DFT results

Within DFT-LDA, Al4PAs3 (space group Amm2, orthorhombic) is found to have a volume of 21.7 Å³ per atom. Within MACE-MPA-0 (machine-learned potential), Pb2HfZrO6 (space group P4/mmm, tetragonal) (remark: without LO-TO splitting) is found to have a top optical phonon of 740 cm⁻¹. Within HSEsol, an ultrathin sheet of PbSe (-1.2% biaxial strain in its plane) is found to have an electron affinity of 3.13 eV. NbMoNi6 (space group P-6m2, hexagonal) (at 2.5 GPa) was studied in DFT (PBEsol), where its density of states within about 0.2 eV of the Fermi level equals 0.685 states/eV per atom. Within PET-OMat-S+D3(BJ) (machine-learned potential), InGaAlP3 (space group Cm) is found to have an energy of formation of -0.37 eV per atom. Na5AgF6 (space group P2/m, monoclinic) was studied in PBE+D3, where its mean electron mass equals 0.69 electron masses. Si2CGe (space group Cm, monoclinic) (-2% biaxial strain in the (001) plane) was studied in DFT (PBEsol), where its lattice constant a equals 12.67 Å, its lattice constant b equals 3.373 Å, its lattice constant c equals 8.589 Å, its density equals 3.982 g/cm³, its mean distance to the nearest neighbour equals 2.021 Å and its shortest distance from Ge to its first shell of neighbours equals 2.268 Å. CsRbNaScF6 (space group P4/nmm, tetragonal) was studied in DFT (PBE), where its volume equals 17.5 Å³ per atom. Within RPBE, PbMgSSe (space group R3m, rhombohedral) (at 4 GPa) is found to have a volume of 27.3 Å³ per atom. HfVN2 (space group P-6m2, hexagonal) was studied in DFT (PBE) (remark: doubtful), where its mean Fermi velocity equals 3.283 10⁵ m/s. Within PBE0@PBE, Sr2ZrSnO6 (space group I4/m) is found to have a theoretical smallest direct gap of 6.782 eV. Within DFT (PBE), MnFePd3Ni3 (space group Amm2, orthorhombic) (+0.75% uniaxial strain along [010]) is found to have a lattice constant a of 3.732 Å, a lattice constant b of 7.619 Å, a lattice constant c of 7.412 Å, a density of 9.552 g/cm³, a mean distance to the nearest neighbour of 2.588 Å and a shortest distance from Mn to its first shell of neighbours of 2.592 Å. W3MoSe8 (space group Pmm2, orthorhombic) (+2% biaxial strain in the (010) plane) was studied in CHGNet 0.3.0+D3(BJ) (machine-learned potential), where its energy relative to the unstrained cell equals 9.096 meV/atom and its mean in-plane stress, positive in tension equals 3.624 GPa. Within DFT (PBE), ScTaO4 (space group Cmmm, orthorhombic) (on the lattice of AlTaO4) is found to have a hole mass (harmonic mean over directions) of 1.896 m_e. Ge2InSbTe5 (space group Cm, monoclinic) was studied in DFT (PBEsol), where its energy of formation equals -0.10 eV per atom. Within DFT (PBE), TiCrC2 (space group P4/mmm, tetragonal) (remark: doubtful) is found to have an energy relative to the R-3m order of 64.14 meV/atom. RuNiSi4 (space group R-3m) (at 6 GPa) was studied in DFT (PBE), where its volume equals 13.8 Å³ per atom. Within CHGNet 0.3.0 (machine-learned potential), zinc-blende SnGe (-1% uniaxial strain along [111]) is found to have an energy relative to the unstrained cell of -0.031 meV/atom and a uniaxial stress, positive in tension of 0.110 GPa. Within DFT (PBEsol), Hf2Au (space group I4/mmm) (+0.75% biaxial strain in the (001) plane) is found to have a strain normal to the (001) plane of -0.993 %. In5PAs2Sb2 (space group R3m, rhombohedral) (+1% biaxial strain in the (0001) plane) was studied in DFT (PBE), where its volume equals 32.1 Å³ per atom. Within DFT (PBE), LaMn3As3 (space group P63/mmc, hexagonal) is found to have a lattice constant a of 4.280 Å and a lattice constant c of 19.55 Å. MoAs (space group I41md, tetragonal) was studied in DFT (PBE), where its theoretical band gap equals 0.00 eV. Within PET-OMAD-S (machine-learned potential), In5Ga2NAs6 (space group R3m, rhombohedral) is found to have a shear modulus (Hill average) of 26.80 GPa, a Young's modulus (Hill average) of 70.03 GPa, an elastic constant C11 of 98.99 GPa, an elastic constant C12 of 41.82 GPa, an elastic constant C13 of 35.31 GPa and an elastic constant C33 of 120.8 GPa. orthorhombic BaTiO3 (+1.5% uniaxial strain along [010]) was studied in DFT (PBE), where its volume equals 13.6 Å³ per atom. Measurements on unstrained BaTiO3 (Amm2) find a volume of 12.87 Å³/atom (diffraction).